Computed values

Crystal  Space group  System  Theory  Remark  Maximum zone-center phonon frequency (no LO-TO splitting) [cm-1]  experiment
orthorhombic In2GaP3  #44  -2.4% uniaxial strain along [001]  PET-OMat-S (machine-learned potential)  without LO-TO splitting  351  -
cubic Hf3As4  #220  -  PET-OMat-S (machine-learned potential)  without LO-TO splitting  198  -
FeCo2Ni4Cu  Pmm2  -  MACE-MPA-0 (machine-learned potential)  without LO-TO splitting  259  -
rhombohedral TiW2B6  #166  -  SevenNet-l3i5 (machine-learned potential)  without LO-TO splitting  834  -
MgAl2  Fd-3m  +1.5% biaxial strain in the (001) plane  MACE-MPA-0 (machine-learned potential)  without LO-TO splitting  294  -
trigonal Pb3Ge5  #156  -  PET-MAD-S 1.6 (machine-learned potential)  without LO-TO splitting  260  -
tetragonal Sn2SSe  #123  -1.6% uniaxial strain along [100]  DFT (PBEsol)  without LO-TO splitting  97  -
rock-salt CsF  Fm-3m  +2% biaxial strain in the (001) plane  DFT (PBEsol)  without LO-TO splitting  129  CsF (Fm-3m): highest zone-centre phonon 127 cm⁻¹ (film, far-infrared transmission)
trigonal B4PAsSb2  #156  -  r2SCAN meta-GGA  without LO-TO splitting  748  -
trigonal MoNiCu  #156  -  EAM (force field)  without LO-TO splitting  218  -
cubic Cu2WO4  #227  -  DFT (PBEsol)  without LO-TO splitting  775  -
orthorhombic VNb2TaSi4  #25  -  PET-MAD-S 1.6 (machine-learned potential)  doubtful: it relaxed to a cell whose proportions differ from the given one's by over 8%; without LO-TO splitting  421  -